MoO9W2 (Cmmm) was studied in rSCAN (remark: doubtful), where its harmonic mean of the directional hole effective masses equals 1.850 mₑ.
Ag3CdNiSe4 (P-43m) (spins ferromagnetic) was studied in DFT (PBE), where its unit-cell parameter a equals 6.108 Å, its mass density equals 5.907 g/cc and its mean nearest-neighbour distance equals 2.567 Å.
ordered TlGaSe0.5Te1.5 (Cmcm) was studied in WC (remark: doubtful: it includes the strain energy of another functional's geometry), where its energy difference ΔE with respect to the Fmm2 ordered configuration equals -1.459 meV/atom.
cubic cesium germanium bromide was studied in DFT (PBEsol), where its volume equals 32.6 A^3/atom.
Within DFT (PBEsol), vacancy-ordered double perovskite cesium hexachlorostannate (Fm-3m) (+1.6% uniaxial strain along [001]) is found to have an electron effective mass of 0.55 mₑ.
Within DFT (PBE), Cd4MgTe6Zn (Cm) is found to have a formation energy from the elements of -0.52 eV per atom.
Within r2SCAN+rVV10+SOC, Ga2BAsSb2 (P3m1) (remark: doubtful) is found to have a density of states N(E) averaged over approximately E_F ± 0.2 eV of 0.020 states/eV per atom.
Within DFT (PBE), cubic perovskite barium zirconate (-2% biaxial strain in the (111) plane) is found to have a lowest zone-centre optic mode frequency (negative when imaginary) of 78.44 cm-1, an average high-frequency dielectric constant of 4.874, a mean long-wavelength refractive index of 2.208 and a birefringence n_∥ − n_⊥ relative to the optic axis of 0.024. In the lab, unstrained BaZrO3 (Pm-3m) shows an electronic permittivity of 4.
ordered W0.75Mo0.25Se1.5Te0.5 (P-6m2) was studied in DFT (PBEsol) (remark: doubtful: it includes the strain energy of another functional's geometry), where its formation energy from the elements equals -0.48 eV per atom.
Within DFT (PBE), CsO3Cl (R3m) is found to have a lowest zone-centre optic mode frequency (negative when imaginary) of 56.02 cm-1, an average high-frequency dielectric constant of 2.376, a mean long-wavelength refractive index of 1.541 and a birefringence n_∥ − n_⊥ relative to the optic axis of -0.112. When CsO3Cl (R3m) is measured, the refractive index is 1.508 (powder, at 589 nm, along c, grain immersion in white light).
ordered CdS0.75Se0.25 (Pmm2) (+0.8% biaxial strain in the (001) plane) was studied in Stillinger-Weber (force field), where its lowest zone-centre optic mode frequency (negative when imaginary) equals 86.17 cm-1.
InB2N3 (Fmm2) was studied in LAK, where its harmonic mean of the directional hole effective masses equals 1.092 mₑ.
O6Pb2SnZr (R3m) (+1.6% biaxial strain in the (0001) plane, other dimensions held) was studied in DFT (PBE), where its harmonic mean of the directional hole effective masses equals 0.950 mₑ.
ordered Hf0.25Ti0.75 (P4/mmm) (+6.75% shear strain between [110] and [001]) was studied in DFT (PBE), where its density of states N(E) averaged over approximately E_F ± 0.2 eV equals 1.755 states/eV per atom, its strain energy equals 15.32 meV/atom and its stress in shear equals 3.803 GPa.
Al4P3As (P-4m2) was studied in HSE06@PBE, where its computed band gap E_g equals 2.16 eV.
CdZn2S3 (P3m1) (-1.2% uniaxial strain along [1-100]) was studied in DFT (PBE), where its harmonic mean of the directional hole effective masses equals 0.488 mₑ, its strain energy equals 0.792 meV/atom and its longitudinal stress in uniaxial tension (+) or compression (−) equals -0.858 GPa.